We ran r2SCAN+rVV10 on Rb₂KAgO [P4/mmm, No. 123] and found that its volume is 32 Å³ per atom.
When RbLi₂TeCl [I4mm, No. 107] is calculated with r2SCAN+rVV10, the volume is 27 Å³ per atom.
When CaGeF [R3̄m, No. 166] is calculated with r²SCAN, the volume is 18 Å³ per atom.
When Na2CdNiCl6 [R3] is calculated with r2SCAN+U, the volume is 23 Å³ per atom.
We ran r2SCAN+rVV10 on double perovskite Cs₂CuSbCl₆ and found that its volume is 27 Å³ per atom.
When Ti₂AgN [R3̄m, No. 166] is calculated with r²SCAN, the volume is 14 Å³ per atom.
When RbCaScF₆ [Imma, No. 74] is calculated with r²SCAN, the volume is 19 Å³ per atom.
We ran r²SCAN on CaEuCu₂Sb₂ [P3̄m1, No. 164] and found that its volume is 24 Å³ per atom.
We ran r²SCAN on HfTiB3 [Cmcm] and found that its volume is 10 Å³ per atom.
We ran r²SCAN on Sr₅AgIn₄ [P4/mmm, No. 123] and found that its volume is 33 Å³ per atom.
We ran r2SCAN+rVV10 on Ba₂CeZnSe₅ [Cmc2₁, No. 36] and found that its volume is 29 Å³ per atom.
We ran r²SCAN on CaLa3Cu2 [Pmc21] and found that its volume is 28 Å³ per atom.
When Y₂CdF₈ [C2/m, No. 12] is calculated with r²SCAN, the volume is 12 Å³ per atom.
When Sr₂Ag₆ZnIn [C2/m, No. 12] is calculated with r²SCAN, the volume is 25 Å³ per atom.
When Tl₂TeSe₄ [C2/m, No. 12] is calculated with r2SCAN+rVV10, the volume is 29 Å³ per atom.
We ran r2SCAN+rVV10 on C₁₈H₁₄N₈ [P2₁/c, No. 14] and found that its volume is 10 Å³ per atom.
When TbBi₂O₄I [P4/mmm, No. 123] is calculated with r²SCAN, the volume is 19 Å³ per atom. In the lab, it shows a volume of 18.33 Å³/atom (diffraction).
We ran r²SCAN on SrCu4P2 [P42/mnm] and found that its volume is 15 Å³ per atom.
When FePd₅Cu₆ [Immm, No. 71] is calculated with r²SCAN, the volume is 13 Å³ per atom.
We ran r²SCAN on LaPtGe [Imm2, No. 44] and found that its volume is 22 Å³ per atom.
We ran r²SCAN on Na₂Cu₂CrS₄ [Cm, No. 8] and found that its volume is 18 Å³ per atom.
When BaTbNpO₆ [P3̄1c, No. 163] is calculated with r²SCAN, the volume is 18 Å³ per atom.
When YCu6O8Cl [Fm-3m] is calculated with r²SCAN, the volume is 12 Å³ per atom.
When Zr₆PdP₂ [P6̄2m, No. 189] is calculated with r²SCAN, the volume is 19 Å³ per atom.
When TiNbRu [Cmcm, No. 63] is calculated with r²SCAN, the volume is 16 Å³ per atom.
When La₂Rh₄Sb₃ [Cmce, No. 64] is calculated with r²SCAN, the volume is 21 Å³ per atom.
We ran r²SCAN on Y₃RhGa₅ [P6̄2m, No. 189] and found that its volume is 20 Å³ per atom.
When stannous tungstate (SnWO₄) [Cmmm, No. 65] is calculated with r²SCAN, the volume is 12 Å³ per atom. As measured, SnWO4 (Pnna) has a volume of 13.65 Å³/atom (diffraction).
We ran r²SCAN on HfPdAl [P6̄2c, No. 190] and found that its volume is 17 Å³ per atom.
We ran r²SCAN on URhGe2 [Immm] and found that its volume is 19 Å³ per atom.
We ran r²SCAN on TaCuZn2 [P4mm] and found that its volume is 14 Å³ per atom.
When KLiCdS2 [C2/m] is calculated with r2SCAN+rVV10, the volume is 24 Å³ per atom.